Computed values

1. ordered In₀.₅Ga₀.₂₅Al₀.₂₅As (010) (No. 8), 10.5 Å film: MS2 electron affinity χ 4.14 eV
2. ordered Mg₀.₅Zn₀.₅Br₂ (No. 10), 2D form, 2 layers: PBE+D3 electron affinity χ 3.66 eV
3. CsCNS (100) (No. 62), 7.9 Å film: PBE0@PBE electron affinity χ 0.79 eV
4. ordered Sn₀.₅Si₀.₅O₂ (010) (No. 18), 7.4 Å film: r2SCAN meta-GGA electron affinity χ 5.05 eV
5. GeCrTe₃, 2D form: DFT (PBE) electron affinity χ 4.59 eV
6. GeSiO4 (Pc), (010) surface, 7.1 Å film: HSE06@PBE electron affinity χ 4.44 eV
7. SnPtS4 (C2/m), sheet, 3 layers: optB88-vdW electron affinity χ 5.37 eV
8. wurtzite InP (P63mc), (10-10) surface, 14.5 Å film: HSE06@PBE electron affinity χ 4.07 eV [expt.: InP (zincblende, F-43m): electron affinity 4.38 eV]
9. InS, 2D form: PBE+D3(BJ) electron affinity χ 4.73 eV
10. wurtzite CdS (101̄0) (No. 186), 18.2 Å film: DFT (PBE) electron affinity χ 4.67 eV [expt.: CdS (P63mc): electron affinity 4.5 eV]
11. SnGe₂SeTe₂ (112̄0) (No. 156), 4.2 Å film: DFT (PBEsol) electron affinity χ 4.01 eV
12. cubic Li₂S (111), 6.6 Å film: DFT (PBE) electron affinity χ 1.20 eV
13. diamond cubic Si (Fd-3m), (001) surface, 5.4 Å film, hydrogen-capped: DFT (PBEsol) electron affinity χ 3.46 eV
14. delafossite LaCuO2 (R-3m), (11-20) surface, 7.6 Å film: LAK electron affinity χ 1.56 eV
15. ordered In₀.₇₅Ga₀.₂₅Te₀.₅Se₀.₅ (100) (No. 5), 4.1 Å film: DFT (PBEsol) electron affinity χ 4.05 eV
16. InGaAl2P4 (R3m), (11-20) surface, 9.8 Å film: DFT (PBE) electron affinity χ 4.44 eV
17. TiSiO4 (Pmn21), (100) surface, 8.5 Å film: r2SCAN meta-GGA electron affinity χ 4.01 eV
18. LuYO₃ (112̄0) (No. 156), 3.6 Å film: DFT (PBE) electron affinity χ 1.98 eV
19. 2H-WTe2 (P63/mmc), sheet, 1 layer: revPBE electron affinity χ 3.35 eV
20. InSb₃Te₆ (No. 8), 2D form, 2 layers: DFT (PBE) (remark: doubtful) electron affinity χ 4.51 eV
21. ordered ZnSe₀.₅Te₀.₅ (112̄0) (No. 156), 4.1 Å film: PW91 electron affinity χ 2.83 eV
22. CrSiTe₃ (No. 148), 2D form, 1 layer: PBE+D3(BJ) electron affinity χ 4.46 eV
23. Li2O (Fm-3m), (110) surface, 13.1 Å film: PBEsol+D3 electron affinity χ 1.39 eV
24. PbSeO₃ (001) (No. 11), 6.4 Å film: r2SCAN meta-GGA electron affinity χ 1.83 eV